DFT results

## NaOsO3 (space group Pnma)
HSE06, corrected for spin-orbit coupling results
theoretical band gap: 1.49 eV
experimental value: band gap 0.1 eV (extrapolated to 0 K, by optical conductivity)